Crystal, Symmetry, System, Theory, Remark, Result, experiment
Ni, Im-3m, -, DFT (LDA), -, cell volume per atom 10 Å³/atom, "Ni (Fm-3m): volume = 10.94 Å³/atom (293 K, diffraction)"
K2PdF4, I4/mmm, -, DFT-PBEsol, -, formation energy per atom -2.1 eV atom⁻¹, -
Si8CGe7, Amm2, uniaxial [100] strain of +2%, GFN1-xTB (tight binding), doubtful: so small a gap may close between the k-points, computed E_g 0.1 eV, -
TaVRe, Imma, -, DFT (LDA), -, electronic DOS in a window of about ±0.2 eV centered on the Fermi energy 0.919 states/eV per atom, -
VW2Ge3Si3, Cm, -, DFT-PBEsol, -, minimum first-shell distance around Ge 2.627 Å; longest center-to-vertex distance in the Ge coordination polyhedron 2.723 Å, -
Sn2Zn2Se3Te, P4/mmm, -, DFT (LDA), without LO-TO splitting, highest phonon wavenumber at q = 0 (without LO–TO splitting) 154 cm-1, -
Os2P2NF, Pc, -, DFT-PBE, -, hole eff. mass (directional harmonic avg.) 0.733 m_e, -
CoPd, P-6m2, uniaxial [11-20] strain of +1.2%, DFT-PBEsol, -, electronic DOS in a window of about ±0.2 eV centered on the Fermi energy 1.036 states/eV per atom; mean carrier speed at the Fermi energy 3.284 10⁵ m/s; spin polarization around the Fermi energy -73.63 %; maximum local spin moment 1.916 Bohr magnetons; ΔE vs. the undeformed cell 1.283 meV/atom; uniaxial stress (tension positive) 2.687 GPa, "unstrained CoPd (phase not stated): ordered moment = 1.97 μB (for Co, neutron diffraction)"